Mo2Zr3N5 (space group R-3m, #166)
functional: PET-MAD-S 1.6 (machine-learned potential)
volume: 11.3 Å³/atom

ceria (CeO2) (space group Fm-3m), -1% biaxial strain in the (001) plane
functional: DFT (PBEsol)
volume: 12.9 Å³/atom
experiment: unstrained CeO2 (Fm-3m): volume 13.18 Å³/atom (298 K, diffraction)

γ-Ge3N4
functional: DFT (r2SCAN)
remark: doubtful: it includes the strain energy of another functional's geometry
energy relative to the I-43d structure: 26.63 meV/atom

Be2C (space group Fm-3m, #225), -2.25% uniaxial strain along [111], other dimensions held
functional: DFT (r2SCAN)
electron effective mass: 0.29 m_e

NiPtFeW (space group P4mm, #99)
functional: DFT (PBE)
volume: 13.7 Å³/atom

ordered Zr0.5Ti0.5Si0.5Ge0.5 (space group Pm, #6), at 6 GPa
functional: r²SCAN+rVV10
density of states within about 0.2 eV of the Fermi level: 0.234 states/eV per atom

MnCo6Ni5 (space group P3m1)
functional: DFT (r2SCAN)
remark: doubtful: it includes the strain energy of another functional's geometry
formation energy: 0.01 eV/atom

VTlP2Br2 (space group P-6m2, #187)
functional: PET-OMat-S (machine-learned potential)
remark: doubtful: it includes the strain energy of another functional's geometry
formation energy: -0.31 eV/atom

ZrBa2GeO6 (space group Amm2, #38), on the lattice of Pb2ZrGeO6
functional: optB86b-vdW
hole mass (harmonic mean over directions): 1.829 m_e

Ge2SbInO5 (space group P3m1, #156)
functional: rev-vdW-DF2
volume: 15.9 Å³/atom

3C-SiC (space group F-43m, #216), +1.5% biaxial strain in the (001) plane
functional: PBE0
calculated smallest direct gap: 6.384 eV
experiment: unstrained SiC (3C, F-43m): smallest direct gap 6.0 eV (298 K)

SnSrO3 (space group P4/mbm, #127)
functional: DFT (PBE)
formation energy: -2.20 eV/atom

cubic CaTiO3 (space group Pm-3m)
functional: DFT (PBE)
volume: 11.7 Å³/atom
experiment: CaTiO3 (Pnma): volume 11.17 Å³/atom (298 K, diffraction)

Zn3SSeTe (space group Imm2, #44)
functional: MACE-MPA-0 (machine-learned potential)
volume: 24.4 Å³/atom

ordered Sc0.5In0.5N (space group P4/mmm, #123)
functional: PET-MAD-S 1.6 (machine-learned potential)
remark: without LO-TO splitting
highest zone-center phonon: 518 cm-1

Pr3BePS4 (space group P-43m, #215)
functional: PET-OMat-S (machine-learned potential)
shear modulus (Hill average): 27.76 GPa
Young's modulus (Hill average): 73.37 GPa
elastic constant C11: 96.82 GPa
elastic constant C12: 54.17 GPa
elastic constant C44: 33.13 GPa

Sc3CdB (space group Pm-3m), at 6 GPa
functional: r²SCAN+rVV10
density of states within about 0.2 eV of the Fermi level: 1.311 states/eV per atom

K4CoSi2O7 (space group P-1)
functional: PBE+U
magnetic moment: 0.21 μB/atom

GeGa2Te4 (space group R-3m, #166), +3% uniaxial strain along [0001], other dimensions held
functional: optB86b-vdW
density of states within about 0.2 eV of the Fermi level: 0.376 states/eV per atom

TaRe2 (space group I4/mmm)
functional: DFT-LDA
formation energy: -0.06 eV/atom

Mg4Zn3O7 (space group R-3m)
functional: SevenNet-0 (machine-learned potential)
volume: 9.9 Å³/atom

GaAuIn2P4 (space group Pmm2, #25)
functional: PET-MAD-S 1.6 (machine-learned potential)
volume: 23.1 Å³/atom

InGaAlP3 (space group P3m1)
functional: DFT (PBEsol)
lowest optical phonon at the zone centre (negative if imaginary): 59.33 cm⁻¹

BNbO4 (space group Cmmm, #65)
functional: rev-vdW-DF2
hole mass (harmonic mean over directions): 0.562 m_e